Computed values

r2SCAN meta-GGA gives In substituting for V in BaVF6 (space group R-3m) (25% In) a computed widest gap near the Fermi level of 2.298 eV and a computed gap between filled and empty levels of 0.000 eV.
HSE06 hybrid DFT gives Pt$_4$Ti$_4$GeSi$_3$ (space group R3m) a computed widest gap near the Fermi level of 1.650 eV and a computed gap between filled and empty levels of 1.650 eV.
HSE06 hybrid DFT gives Bi substituting for Zn in Ca5ZnO6 (space group C2/m) (1 in 4) a computed widest gap near the Fermi level of 3.868 eV and a computed gap between filled and empty levels of 0.000 eV.
TASK gives Ga4Al4N7P (space group Pm) (remark: doubtful) a computed widest gap near the Fermi level of 0.728 eV.
HSE06 hybrid DFT gives a neutral vacant I site (site 2 of 3) in Na$_4$KI$_5$ (space group Immm) (30-atom cell) a computed widest gap near the Fermi level of 3.389 eV, a computed gap between filled and empty levels of 0.411 eV, a net spin moment of the cell of 1 μB and a largest spin moment on one atom of 0.032 μB.
HSE06 hybrid DFT gives wurtzite magnesium selenide (space group P6$_3$mc) a computed widest gap near the Fermi level of 3.616 eV and a computed gap between filled and empty levels of 3.616 eV. When MgSe (zinc blende, F-43m) is measured, the band gap is 4.05 eV (300 K).
vdW-DF3-opt1 gives Hg substituting for Cd in chalcopyrite CdSiAs2 (space group I-42d) (1 in 10) a computed widest gap near the Fermi level of 0.319 eV and a computed gap between filled and empty levels of 0.319 eV. Experiment gives undoped CdSiAs2 (chalcopyrite, I-42d) a band gap of 1.55 eV (298 K, direct).
HSE06 hybrid DFT predicts that CrLi$_2$Cl$_4$ (space group C2/c) (remark: not the ground state; doubtful) has a computed widest gap near the Fermi level of 3.224 eV.
DFT-LDA predicts that an Al-on-Ga substitution (site 4 of 4) in Ga$_2$PAs (space group Pmc2$_1$) (6.25% Al) has a computed widest gap near the Fermi level of 1.009 eV and a computed gap between filled and empty levels of 1.009 eV. Experimentally, undoped GaP0.5As0.5 (alloy, F-43m) has a band gap of 2.05 eV.
HSE06 hybrid DFT predicts that AlSc$_2$N$_3$ (space group Pmmn) has a computed widest gap near the Fermi level of 1.464 eV and a computed gap between filled and empty levels of 1.464 eV.
GGA-PBEsol gives AlGaS$_2$Se (space group Cm) a computed widest gap near the Fermi level of 1.758 eV and a computed gap between filled and empty levels of 1.758 eV.
DSH predicts that Ti substituting for Ca in CaSnO3 (space group R-3) (1 in 8) has a computed widest gap near the Fermi level of 4.152 eV, a computed gap between filled and empty levels of 2.029 eV, a net spin moment of the cell of 2 μB and a largest spin moment on one atom of 1.537 μB. In experiments on undoped CaSnO3 (R-3), the band gap is 4.4 eV (powder, optical absorption).
RS-DDH predicts that W substituting for Al in delafossite CuAlO2 (space group R-3m) (1 in 13) has a computed widest gap near the Fermi level of 2.281 eV, a computed gap between filled and empty levels of 2.281 eV, a net spin moment of the cell of 3 μB and a largest spin moment on one atom of 1.634 μB.
B1WC predicts that a neutral Ar interstitial in CaAlAsO (space group P63mc) (32-atom cell) has a computed widest gap near the Fermi level of 2.775 eV and a computed gap between filled and empty levels of 2.775 eV.
HSE06 hybrid DFT predicts that a Se-on-Te substitution in AgScTe$_2$ (space group P$\bar{3}$m1) (12.5% Se) has a computed widest gap near the Fermi level of 0.944 eV and a computed gap between filled and empty levels of 0.944 eV.
BLYP gives a neutral vacant Zn site (next to 4 Te) in Zn$_3$MgSeTe$_3$ (space group Cm) (32-atom cell) a computed widest gap near the Fermi level of 0.969 eV and a computed gap between filled and empty levels of 0.000 eV.